Calculated properties

KTlCl2 (space group P-3m1) was studied in SevenNet-l3i5 (machine-learned potential), where its volume equals 34.0 Å^3/atom.
Within DFT-PBEsol, PdAu2Sn (space group Fm-3m) is found to have a volume of 17.6 Å^3/atom.
Within DFT-PBE, ordered Ge0.75Si1.25C (space group Pm, #6) (under biaxial strain of -2.4% in the (100) plane) is found to have a volume of 13.5 Å^3/atom.
Within PET-MAD-S 1.6 (machine-learned potential), ZrHf2CAs (space group R3m, #160) is found to have a volume of 17.8 Å^3/atom.
WMoCo6 (space group P-6m2) (at 10 GPa) was studied in PET-OMat-S (machine-learned potential), where its volume equals 11.1 Å^3/atom.
KCsTeCl6 (space group F-43m, #216) (ε_[110] = -1%, uniaxial) was studied in PET-MAD-S 1.6 (machine-learned potential), where its volume equals 30.8 Å^3/atom.
Within MACE-MPA-0+D3(BJ) (machine-learned potential), ordered Sc2Hf0.5Zr0.5O5 (space group Amm2, #38) (under biaxial strain of -1% in the (001) plane) is found to have a volume of 13.5 Å^3/atom.
CoMnSi (space group Pnma, #62) was studied in MACE-MPA-0 (machine-learned potential), where its volume equals 12.0 Å^3/atom. Experiment gives it a volume of 12.27 Å³/atom (diffraction).
ordered Cd0.5Hg0.5Br2 (space group P-4m2, #115) (under biaxial strain of -0.75% in the (001) plane) was studied in PBE+D3, where its volume equals 33.5 Å^3/atom.
Mg2SeSO2 (space group R3m, #160) was studied in DFT-PBEsol, where its volume equals 15.0 Å^3/atom.
Ga3P2As (space group P3m1, #156) (under biaxial strain of -0.8% in the (0001) plane) was studied in DFT-PBEsol, where its volume equals 20.7 Å^3/atom.
Within PET-OMat-S (machine-learned potential), TlSe-type InGaSe2 (space group I4/mcm) is found to have a volume of 26.8 Å^3/atom.
Within DFT-PBE, TiSiO4 (space group Cmmm, #65) is found to have a volume of 9.4 Å^3/atom.
ordered Ba0.5Sr0.5Mg2Bi2 (space group P-3m1, #164) (ε_[1-100] = +2.4%, uniaxial) was studied in MACE-MPA-0+D3(BJ) (machine-learned potential), where its volume equals 32.5 Å^3/atom.
Within DFT-PBEsol, layered TiLiO2 (ε_[1-100] = +1.6%, uniaxial) is found to have a volume of 8.9 Å^3/atom.
Within GFN1-xTB (tight binding), Sn (space group Fm-3m) is found to have a volume of 20.1 Å^3/atom. Experimentally, Sn (I41/amd) has a volume of 27.06 Å³/atom (298 K, diffraction).
WNbS4 (space group P-6m2) was studied in GFN1-xTB (tight binding), where its volume equals 16.8 Å^3/atom.
Within DFT-r2SCAN, rhombohedral LaAlO3 (space group R-3c) is found to have a volume of 10.9 Å^3/atom. In experiments on LaAlO3 (R-3c), the volume is 10.85 Å³/atom (diffraction).
Within DFT-PBE, NbCr2Si6 (space group C222) (-1% biaxial strain in the (001) plane) is found to have a volume of 12.8 Å^3/atom.
ordered AlTe0.5Se0.25S0.25 (space group P3m1, #156) was studied in PBE+D3(BJ), where its volume equals 26.6 Å^3/atom.
W6C5 (space group C2/m, #12) was studied in DFT (LDA), where its volume equals 10.7 Å^3/atom.
Within DFT-PBEsol, LiBGeO4 (space group I-4, #82) is found to have a volume of 10.2 Å^3/atom. As measured, it has a volume of 9.99 Å³/atom (diffraction).
tetragonal SnSrO3 (space group I4/mcm, #140) was studied in DFT-PBE, where its volume equals 13.8 Å^3/atom. Experiment gives SnSrO3 (Pnma) a volume of 13.13 Å³/atom (diffraction).
Within optB88-vdW, 2H delafossite AlCuO2 (ε_[0001] = -4.5%, uniaxial) is found to have a volume of 10.0 Å^3/atom. In the lab, unstrained AlCuO2 (P63/mmc) shows a volume of 9.99 Å³/atom (diffraction).